TaMoTe4, 2D sheet
functional: GGA-PBEsol
nearest-neighbor distance averaged over all atoms: 2.729 Å
thickness excluding van der Waals radii: 3.802 Å
a-axis lattice constant: 3.539 Å
b: 6.125 Å
average of the 6 shortest interatomic distances from the Ta site: 2.773 Å

rhombohedral InAl2B2N5 [R3m, #160]
functional: r²SCAN
cell volume per atom: 9.6 A^3/atom

SnGeO4 [P21/c], +1.5% biaxial strain in the (100) plane, other dimensions held
functional: PET-OMat-S (machine-learned potential)
energy relative to the unstrained structure: 5.817 meV atom⁻¹
average in-plane stress (tensile positive): 5.347 GPa

orthorhombic PbTiO4 [Cmmm, #65], (001) biaxial strain, ε = +2.4%
functional: PW91
calculated lowest direct bandgap: 0.774 eV

orthorhombic Mg10AlAs [Amm2, #38], +1.2% axial strain in the [010] direction
functional: RPBE
mean density of states in a window of roughly ±0.4 eV centred on EF: 0.379 states/eV per atom

hexagonal TaNbTiN3 [P-6m2, #187], -1% axial strain in the [11-20] direction
functional: PET-OMat-S (machine-learned potential)
cell volume per atom: 10.4 A^3/atom

tetragonal Ba2TiMnSb4 [I-4m2, #119], [110]–[001] shear strain: +2.25%
functional: MACE-MPA-0 (machine-learned potential)
energy relative to the unstrained structure: -0.065 meV atom⁻¹
shear stress component: 0.436 GPa

orthorhombic WMoN2 [Pmm2, #25]
functional: GGA-PBE
Fermi-level density of states: 0.543 states/eV per atom
Fermi velocity averaged over the Fermi surface: 5.279 10⁵ m/s

Hf2TiVSi4 [Pmm2]
functional: GGA-PBE
formation energy per atom: -0.39 eV atom⁻¹

zinc-blende SiGe [F-43m]
functional: GFN1-xTB (tight binding)
cell volume per atom: 23.1 A^3/atom

cubic Cs4ZnCl6 [Im-3m, #229], external pressure of 4.5 GPa
functional: GGA-PBE
calculated lowest direct bandgap: 4.007 eV

C40 WSi2
functional: GGA-PBE
bulk modulus: 220 GPa
lab value: WSi2 (I4/mmm): bulk modulus = 222 GPa

hexagonal Zn4CoGaO7 [P63/mmc, #194]
functional: r²SCAN
net magnetic moment μ: 0.31 Bohr magnetons per atom

tetragonal NbO2 [I41/amd, #141], (001) biaxial strain, ε = +1.5%
functional: r²SCAN
mean density of states in a window of roughly ±0.2 eV centred on EF: 0.260 states/eV per atom

monoclinic LaYO3 [Cm, #8]
functional: GGA-PBE
formation energy per atom: -3.48 eV atom⁻¹

cubic In2Mn2O7 [Fd-3m, #227], antiferromagnetic order between adjacent (001) planes
functional: LDA+U
calculated energy gap: 1.31 eV

monoclinic Bi2SbGaTe6 [Cm, #8], (100) biaxial strain, ε = +0.75%
functional: DFT-LDA
remark: doubtful
mean density of states in a window of roughly ±0.2 eV centred on EF: 0.133 states/eV per atom

Ga5PAs4 [R3m], +1% biaxial strain in the (0001) plane
functional: GGA-PBEsol
a-axis lattice constant: 4.011 Å
unit cell dimension c: 48.40 Å
mass density: 5.018 g/cm³
nearest-neighbor distance averaged over all atoms: 2.430 Å
minimum distance from P to its nearest neighbors: 2.359 Å
longest P bond length in the first coordination shell: 2.425 Å

SrBeTiPb2 [P4/nmm], +1.5% biaxial strain in the (001) plane, other dimensions held
functional: GGA-PBEsol
remark: doubtful
net magnetic moment μ: 0.25 Bohr magnetons per atom

LiHZnP2O7 [P-1]
functional: HSE06@PBE
calculated energy gap: 6.45 eV

tetragonal CdHgBr4 [P-4m2, #115]
functional: r²SCAN
hole conductivity effective mass (directional harmonic mean): 0.811 m₀

rhombohedral MnInO3 [R3m, #160]
functional: CHGNet 0.3.0 (machine-learned potential)
remark: not the ground state
single-crystal elastic constant C44: 53.25 GPa
Poisson's ratio νH in the Hill approximation: 0.353
polycrystalline longitudinal elastic wave velocity vl: 5.762 km s⁻¹
aggregate shear-wave velocity VS: 2.749 km s⁻¹
elastic Debye temperature θD: 399.5 K

tetragonal Y2PdO4 [I4/mmm, #139]
functional: MACE-MPA-0 (machine-learned potential)
bulk modulus: 153 GPa

hexagonal In [P6/mmm, #191]
functional: TPSS
cell volume per atom: 27.0 A^3/atom
lab value: In (I4/mmm): volume = 25.49 Å³/atom (diffraction)